{"formula": "CaNb2O6", "sg": "Pc", "xc": "r²SCAN+U", "formation energy per atom [eV atom⁻¹]": -3.18, "lab value": "CaNb2O6 (Pbcn): formation enthalpy -2664 kJ/mol (powder, 298.15 K)"}
{"formula": "Ti6Al2C", "sg": "P-3m1", "case": "(10-11) surface", "xc": "DFT-r2SCAN", "specific surface energy [J/m^2]": 2.18}
{"formula": "orthorhombic ordered HfGe0.5Si0.5", "sg": "Amm2", "xc": "DFT-r2SCAN", "ratio of the two largest principal plasma energies (smaller/larger)": 0.89, "integrated solar absorptance A_sol of an optically flat surface [%]": 45, "daylight transmittance at a film thickness of 10 nm [%]": 25, "Q_LSP (−ε′/ε″) at 633 nm": 0.00, "optical reflectance for 633 nm light [%]": 50, "reflectance contrast between polarisations at 633 nm [points]": 4}
{"formula": "tetragonal magnesium cadmium zinc telluride (MgCdZn2Te4)", "sg": "I-4", "xc": "DFT-HSE06", "calculated VBM–CBM gap [eV]": 2.25}
{"formula": "monoclinic Al10Si2O19", "sg": "Pm", "xc": "a fit to the RPA's screening (on r²SCAN's bands)", "inverse screening length μ [Å⁻¹]": 1.39}
{"formula": "Zn5Se4S", "sg": "R3m", "xc": "r²SCAN+rVV10", "bulk modulus B_0 [GPa]": 70}
{"formula": "monoclinic VP2O7", "sg": "P21", "xc": "r²SCAN+DMFT at 600 K with no U on the anions", "optical absorption edge of the insulator at α = 5 μm⁻¹ from dynamical mean-field theory [eV]": 2.8, "solar absorptance α_s of the 200 nm insulating film (DMFT) [%]": 17, "DMFT-calculated linear absorption coefficient for 633 nm light [per μm]": 0.2, "633 nm optical reflectivity within DMFT [%]": 10}
{"formula": "Ba3Ir2O9", "sg": "R-3c", "xc": "DFT-HSE06", "calculated lowest direct bandgap [eV]": 2.35, "calculated band gap in the presence of spin-orbit coupling [eV]": 2.14}
{"formula": "orthorhombic erbium bismuth chloride (ErBiCl6)", "sg": "Amm2", "case": "(102) face", "xc": "r²SCAN+rVV10", "specific surface energy [J/m^2]": 0.23}
{"formula": "ilmenite NaSbO3", "sg": "R-3", "xc": "DFT-r2SCAN", "lattice thermal conductivity along the a axis at 300 K from the Boltzmann transport equation with r2SCAN [W/(m K)]": 11.99, "b-axis lattice thermal conductivity at 300 K from the Boltzmann transport equation with r2SCAN [W/(m K)]": 11.99, "κ_L,c(300 K) from DFT (r2SCAN) + phonon BTE [W/(m K)]": 3.14, "r2SCAN BTE mean free path Λ_50 at 50% thermal conductivity accumulation at 300 K [nm]": 40.6, "lattice contribution to the thermal conductivity at 300 K (directional average, single isotope per element, r2SCAN + BTE) [W/(m K)]": 9.07, "4-phonon to total scattering rate ratio for heat-carrying modes (phonon BTE, r2SCAN, 300 K) [%]": 7.2}
{"formula": "γ-TiCu", "sg": "P4/nmm", "case": "start: PBEsol", "xc": "G0W0@PBEsol", "quasiparticle renormalization factor Z at E_F from G₀W₀ on top of PBEsol": 0.66, "Fermi-level band narrowing in one-shot GW starting from PBEsol [%]": -6, "occupied quasiparticle bandwidth from one-shot GW on PBEsol [eV]": 8.28}
{"formula": "Ca2AuIn", "sg": "Fm-3m", "xc": "DFT-r2SCAN", "bulk modulus B_0 [GPa]": 46}
{"formula": "monoclinic thallium copper tantalum sulfide (Tl3Cu3Ta2S8)", "sg": "C2", "xc": "HSEsol", "atomic volume [A^3/atom]": 24.5}
{"formula": "orthorhombic strontium rhodium antimonide (Sr3Rh2Sb2)", "sg": "Pbcm", "xc": "DFT-r2SCAN", "atomic volume [A^3/atom]": 26.7}
{"formula": "orthorhombic potassium lutetium zinc telluride (KLuZnTe3)", "sg": "Cmcm", "xc": "r²SCAN+rVV10", "atomic volume [A^3/atom]": 31.6}
{"formula": "hexagonal intermetallic TiCoGa", "sg": "P-62m", "xc": "DFT-r2SCAN", "G [GPa]": 76, "Young's modulus of elasticity [GPa]": 196}